DFT results

At the PET-OMat-S (machine-learned potential) level, Rb3Cl2Br [P-3m1, no. 164] shows a formation energy per atom of -1.95 eV per atom. At the PBE level, InAlPAs [P3m1, no. 156] shows a V/N of 24.9 A^3/atom. According to r²SCAN, Be2Cr [Fd-3m] (at 9 GPa) has a bulk modulus B0 of 228 GPa. According to HSE06, ScInAl2N4 [I-4, no. 82] (uniaxial strain ∥ [001]: +2.4%, transverse dimensions constant) has a calculated minimum direct band gap of 3.840 eV. According to PBEsol, MnFeNi2 [Pmmm, no. 47] (-1.2% isotropic strain within the (001) plane) has a unit-cell parameter a of 2.446 Å, a b-axis lattice constant of 3.492 Å, a c of 4.986 Å, a crystal density of 8.896 g/cm3, an average nearest-neighbor distance of 2.446 Å and a distance from manganese to the closest atom in its first coordination shell of 2.446 Å. According to PBE+U, BaMn2Nb2O9 [Cmc21] has a V/N of 13.8 A^3/atom. At the AM05 level, MnNiAlSn [F-43m, no. 216] shows a V/N of 14.9 A^3/atom. At the MACE-MPA-0 (machine-learned potential) level, Cu2CdHfO4 [C2/m, no. 12] (+1% isotropic strain within the (001) plane) shows a V/N of 14.9 A^3/atom. At the HSE06@PBE level, PbSnSe2 [R-3m, no. 166] (remark: doubtful: the step to a band edge, which was taken from another method's bands, may not hold here) shows a calculated band gap of 0.00 eV. At the PBE level, a freestanding sheet of Ag3Ga3S2Se4 (remark: doubtful: it includes the strain energy of another functional's geometry) shows a formation energy per atom of -0.29 eV per atom. According to PBE, IrNi3Cu2Al4 [P3m1, no. 156] has a DOS near EF (about ±0.2 eV) of 0.515 states/eV per atom. At the LDA level, CuAu-ordered InGaSb2 (+2% isotropic strain within the (001) plane) shows a frequency of the lowest Γ-point optical mode (negative values denote imaginary frequencies) of 41.88 1/cm. In experiments on unstrained LiV2O4 (Fd-3m), the volume is 10.00 Å³/atom (295 K, diffraction). At the PBEsol level, LiV2O4 [Fd-3m, no. 227] (+1.5% isotropic strain within the (001) plane) shows a V/N of 9.8 A^3/atom. In the lab, unstrained ZnS (zinc blende, F-43m) shows a band gap of 3.7 eV. According to HSE06@PBE, zinc-blende ZnS [F-43m] (-0.75% biaxial strain in the (110) plane) has a calculated minimum direct band gap of 3.408 eV. According to PBE+D3(BJ), Mo3SnS5Se3 [P3m1, no. 156] has a V/N of 19.3 A^3/atom. According to PBE+D3(BJ), Mo2Se3Te [P3m1] (+1% biaxial strain in the (0001) plane) has a V/N of 21.1 A^3/atom. According to LDA, MnNiSSe [Pmc2_1, no. 26] (uniaxial [100] strain of -0.5%) has a V/N of 16.5 A^3/atom. At the LDA level, ZrSiC2 [R3m, no. 160] (uniaxial [0001] strain of +0.75%) shows an energy relative to the unstrained structure of 0.735 meV atom⁻¹ and a σ (uniaxial, tension positive) of 2.466 GPa. According to optB88-vdW, Rb2CdHfSe4 [P-6m2] (+1.5% biaxial strain in the (0001) plane) (remark: doubtful) has a DOS near EF (about ±0.2 eV) of 0.581 states/eV per atom. According to r²SCAN, CoZnO2 [P3m1, no. 156] (remark: not the ground state) has a largest on-site spin moment of 2.604 μ_B. At the PBE level, Hf3ZrO8 [P-42m, no. 111] (uniaxial [001] strain of +1%) shows a hole effective mass mh* harmonically averaged over directions of 1.305 mₑ, an energy relative to the unstrained structure of 0.757 meV atom⁻¹ and a σ (uniaxial, tension positive) of 2.465 GPa. When unstrained Cu2O (Pn-3m) is measured, the band gap is 2.0 eV (0 K). At the PBE+D3 level, cuprite (cuprous oxide) (uniaxial [111] strain of -1.5%) shows a calculated band gap of 0.40 eV. At the PBE level, Ti2FeSeS2 [C2, no. 5] shows a DOS near EF (about ±0.4 eV) of 0.720 states/eV per atom and a largest on-site spin moment of 2.466 μ_B. At the WC level, HfZr3O8 [Pmmm] (at 6 GPa) shows an electron band mass of 0.80 mₑ.